First-principles data

PBE gives the (11-20) surface of In2AlSb3 (space group P3m1) (4.5 Å film) an E_vac − E_VBM of 4.72 eV.
SevenNet-0 (machine-learned potential) gives a Ti3Pb(0001) slab (space group P6_3/mmc) (9.5 Å thick film) an E_surf of 1.14 J m-2.
PET-OMAD-S (machine-learned potential) predicts that K2Ba3SrCa2 (space group R3m) has a modulus of rigidity (Hill average) of 2.55 GPa, a modulus of elasticity (Hill average) of 7.08 GPa, a stiffness matrix element C11 of 15.31 GPa, a stiffness matrix element C12 of 8.15 GPa, a stiffness matrix element C13 of 7.86 GPa and a stiffness matrix element C33 of 16.03 GPa.
PBEsol predicts that the point defect As(P) (next to 4 Ga) in Ga3AlP4 (space group P-4m2) (1-in-16 replacement) has a substitutional energy of 0.23 eV.
PBE+D3(BJ) gives Sb2SSeTe (space group R3m) a hole eff. mass (directional harmonic avg.) of 0.192 m0.
PBE gives an ultrathin sheet of BiSbSeTe2 (space group P2_1/m) (3 layers thick) an E_vac − E_VBM of 4.90 eV.
rVV10 gives the point defect Ga(Mn) in H4FeMnO4 (space group P2/m) (1-in-4 replacement) (remark: not the ground state) a theoretical largest gap near E_F of 0.331 eV and a theoretical E_gap (HOMO-LUMO) of 0.000 eV.
r2SCAN gives KLaNb2O6 (space group P4/mmm) a density of states N(E) averaged over approximately E_F ± 0.4 eV of 0.300 states/eV per atom.
PBE+D3(BJ) predicts that ZnSiN2 (zinc silicon nitride) (space group R3m) has a bulk elastic modulus of 180 GPa.
LDA predicts that the (001) surface of Ni3Bi4 (space group C2/m) (16.6 Å film) (remark: doubtful: it includes the strain energy of another functional's geometry) has an E_surf of 0.80 J m-2.
PBE gives a (100)-oriented surface of Li3PS4 (lithium tetrathiophosphate) (space group I-42m) (14.0 Å thick film) an electron affinity χ of 3.80 eV.
r2SCAN predicts that SrEuGe4 (space group I-4m2) (remark: doubtful: it includes the strain energy of another functional's geometry) has a formation energy of -0.57 eV atom⁻¹.
PBEsol gives a Ruddlesden-Popper Ba2RuO4(001) slab (20.0 Å thick film) an E_surf of 0.45 J m-2.
PBE+D3(BJ) gives beta-trisilicon tetranitride (remark: doubtful: it includes the strain energy of another functional's geometry) a formation energy of -1.12 eV atom⁻¹. Experiment gives Si3N4 (P63/m) a formation enthalpy of -828 kJ/mol (powder, 298.15 K, fluorine combustion calorimetry).
PBEsol predicts that Ni2GeSi (space group Pmm2) has a formation energy of -0.39 eV atom⁻¹.
AM05 predicts that the neutral point defect Va(Ni) in NiO (nickelous oxide) (space group R-3m) (supercell of 28 atoms) has a theoretical E_gap (HOMO-LUMO) of 0.000 eV.
r2SCAN+D3(BJ) predicts that a (11-20)-oriented surface of Ga2S3 (digallium trisulfide) (space group R-3c) (9.3 Å thick film) has an electron affinity χ of 5.62 eV.
PBE+D3(BJ) predicts that Sb4Se3S3 (space group Cm) has an E_mix (ref. Sb2S3 and Sb2Se3, both R-3m) of 5.507 meV/atom.
PBEsol predicts that a Hf4AgCu(100) slab (space group C2/m) (5.7 Å thick film) has an average distance from each atom to its closest neighbor of 2.775 Å, a z_max − z_min of the slab's atomic positions of 3.361 Å and a smallest interatomic separation of 2.759 Å.
WC gives the point defect As(Te) (site 6 of 6) in MgZn5Te6 (space group P1) (1-in-12 replacement) (remark: doubtful: it includes the strain energy of another functional's geometry) a substitutional energy of 1.30 eV.
LDA predicts that ZrTiSi2 (space group Pmc21) has a density of states N(E) averaged over approximately E_F ± 0.2 eV of 0.295 states/eV per atom.
PBEsol predicts that the neutral point defect Va(Ge) (next to 6 Co and 3 Ti) in Ti3Co3Ge2Si (space group P3) (vs. pure elements, 27 atoms/cell) has a formation energy of 2.82 eV.
PBEsol gives Cd3ZnHgSeTe4 (space group C222) (remark: doubtful: it includes the strain energy of another functional's geometry) an E_mix (ref. Cd3Hg2SeTe4 and Cd3Zn2SeTe4, both I-4m2) of 0.090 meV/atom.
PBEsol predicts that a rocksalt zirconium(III) nitride(001) slab (space group Fm-3m) (18.2 Å thick film) has a density of states N(E) averaged over approximately E_F ± 0.2 eV of 0.314 states/eV per atom.